DFT results

crystal & symmetry & system & measured & functional & remark & result \\
\hline
ZrTiO$_4$ & I$\bar{4}$m2 & -1.5% uniaxial strain along [001] & - & GGA-PBE & - & E$_{strained}$ − E$_{unstrained}$ 1.190 meV/atom; uniaxial tensile stress (negative in compression) -1.821 GPa \\
NiO & P4$_2$/mnm & on the lattice of ZnO & NiO (Fm-3m): ordered moment 1.94 μB (for Ni, at 2 K, by neutron diffraction, on a powder) & GGA-PBE & - & density of states N(E) averaged over approximately E$_F$ ± 0.2 eV 0.870 states/eV per atom; degree of spin polarisation around E$_F$ -80.65 %; highest spin magnetic moment among all atomic sites 1.520 Bohr magnetons \\
YAlS$_3$ & R$\bar{3}$c & - & - & GGA-PBE & - & atomic volume 19.7 A^3/atom \\
EuMgSi & Pnma & - & a = 7.695, b = 4.55, c = 8.369 Å (Guinier powder X-ray diffraction, on the paper's own axes) & PBE+U & - & a 7.730 Å; b 4.568 Å; c 8.385 Å \\
CrAl$_3$O$_6$ & R3 & at 3 GPa & - & PET-OMat-S (machine-learned potential) & - & atomic volume 9.0 A^3/atom \\
Mg$_2$GeSiO$_6$ & R3 & -1% biaxial strain in the (0001) plane & - & PBE+D3(BJ) & - & computed lowest direct bandgap 4.919 eV \\
WMoSe$_4$ & - & free-standing 2D crystal, +3% biaxial strain in its plane & - & Stillinger-Weber (force field) & - & E$_{strained}$ − E$_{unstrained}$ 23.91 meV/atom; avg. in-plane σ$_{2D}$ (tension > 0) 3.830 N/m \\
Li$_3$BiS$_3$ & R3c & at 10 GPa & - & GGA-PBEsol & - & atomic volume 15.4 A^3/atom \\
Fe$_4$C & Pm$\bar{3}$m & - & - & r²SCAN & - & computed E$_{gap}$ 0.00 eV \\
CdZnTe$_2$ & P$\bar{4}$m2 & +1.6% uniaxial strain along [001] & - & GGA-PBE & without LO-TO splitting & top zone-centre optical mode 162 1/cm \\
Nb$_4$CoS$_8$ & P6$_3$/mmc & - & - & GGA-PBEsol & - & density of states N(E) averaged over approximately E$_F$ ± 0.4 eV 0.448 states/eV per atom \\
C14 HfAl$_2$ & P6$_3$/mmc & +1.6% biaxial strain in the (0001) plane, other dimensions held & - & r2SCAN+rVV10 & - & density of states N(E) averaged over approximately E$_F$ ± 0.4 eV 0.332 states/eV per atom \\
Al$_2$NP & P3m1 & - & - & PET-OMAD-S (machine-learned potential) & without LO-TO splitting & top zone-centre optical mode 658 1/cm \\
ZrWSi$_4$ & F222 & - & - & GGA-PBEsol & - & atomic volume 14.7 A^3/atom \\
rhombohedral AgBiSe$_2$ & - & +2.4% biaxial strain in the (11-20) plane & unstrained AgBiSe2 (R-3m): volume 24.77 Å³/atom (diffraction) & GGA-PBE & - & atomic volume 25.9 A^3/atom \\
L12 Pd$_3$Pt & - & - & - & GGA-PBEsol & - & density of states N(E) averaged over approximately E$_F$ ± 0.2 eV 1.891 states/eV per atom; ⟨v$_F$⟩ 2.811 10⁵ m/s \\
MgCdZnS$_3$ & P3m1 & +2.4% biaxial strain in the (0001) plane, other dimensions held & - & GGA-PBEsol & - & harmonic mean of the directional hole effective masses 0.468 m₀ \\
NiAs-type CrTe & - & +0.75% shear strain between [11-20] and [0001] & - & GGA-PBE & - & avg. NN distance r$_{NN}$ 2.838 Å; minimum first-shell distance around Cr 2.838 Å; maximum first-shell Cr–neighbour separation r$_{max}$ 3.131 Å \\
LiCuF$_2$ & P4/mmm & - & - & GGA-PBEsol & doubtful: it relaxed to a cell whose proportions differ from the given one's by over 8% & atomic volume 10.3 A^3/atom \\
AuIn4 & Ccce & +1% biaxial strain in the (010) plane & - & vdW-DF2 & - & atomic volume 31.8 A^3/atom \\
BaSnO$_2$ & P4/nmm & - & - & GW (G₀W₀@PBE) & - & computed lowest direct bandgap 3.010 eV \\
Fe$_4$AsPCl$_2$ & P4mm & - & - & PBE+D3(BJ) & - & a 3.438 Å; c 23.04 Å; ρ$_{calc}$ 4.882 g cm⁻³; avg. NN distance r$_{NN}$ 2.361 Å; minimum first-shell distance around Cl 2.398 Å; maximum first-shell Cl–neighbour separation r$_{max}$ 2.418 Å \\
RhCoAs & Pnma & +1.2% uniaxial strain along [010] & - & GGA-PBE & - & maximum first-shell As–neighbour separation r$_{max}$ 2.678 Å; mean strain normal to the load axis -0.424 % \\
Ti2VTa2C5 & R-3m & -1.5% biaxial strain in the (0001) plane & - & GGA-PBE & doubtful: the k-mesh, or the interpolation on it, may be too coarse & density of states N(E) averaged over approximately E$_F$ ± 0.2 eV 0.323 states/eV per atom \\